{"formula": "RhCo", "sg": "R-3m", "case": "pressure: 1.5 GPa", "xc": "DFT (LDA)", "total magnetic moment per atom [μ_B/atom]": 0.66}
{"formula": "LiCo3Fe3Ge4", "sg": "R3m", "case": "biaxially strained by +1% in the (11-20) plane", "xc": "DFT-PBE", "total magnetic moment per atom [μ_B/atom]": 0.54}
{"formula": "YTiO3", "sg": "R-3c", "xc": "DFT-PBEsol", "total magnetic moment per atom [μ_B/atom]": 0.19, "experiment": "YTiO3 (orthorhombic GdFeO3-type perovskite, Pnma): saturation moment per atom 0.16 μB (single crystal, magnetometry)"}
{"formula": "PtNi2", "sg": "I4/mmm", "case": "cell parameters taken from FeNi2", "xc": "rev-vdW-DF2", "total magnetic moment per atom [μ_B/atom]": 0.47}
{"formula": "Hf4Cr2BN", "sg": "P-3m1", "xc": "DFT-PBEsol", "total magnetic moment per atom [μ_B/atom]": 0.55}
{"formula": "ScVAs2", "sg": "R-3m", "case": "biaxially strained by -1.6% in the (0001) plane", "xc": "DFT-PBEsol", "total magnetic moment per atom [μ_B/atom]": 0.36}
{"formula": "Sr2FeNbO6", "sg": "P4/mmm", "xc": "DFT-PBEsol", "total magnetic moment per atom [μ_B/atom]": 0.32}
{"formula": "MnNiAsBr", "sg": "P3m1", "xc": "DFT-PBEsol", "total magnetic moment per atom [μ_B/atom]": 0.75}
{"formula": "Sr2RuNbO6", "sg": "I4/m", "case": "-4.5% (001) biaxial strain, out-of-plane dimension fixed", "xc": "optB88-vdW", "total magnetic moment per atom [μ_B/atom]": 0.09}
{"formula": "half-Heusler DyNiSb", "xc": "DFT-PBEsol", "total magnetic moment per atom [μ_B/atom]": 1.66}
{"formula": "MnFeNiO4", "sg": "Imma", "case": "pressure: 5 GPa", "xc": "DFT-PBEsol", "total magnetic moment per atom [μ_B/atom]": 0.14}
{"formula": "alpha-Co", "sg": "P63/mmc", "xc": "DFT-PBEsol", "total magnetic moment per atom [μ_B/atom]": 1.60, "experiment": "saturation moment per atom 1.72 μB (single crystal, Magnetization curves down to 2.4 K)"}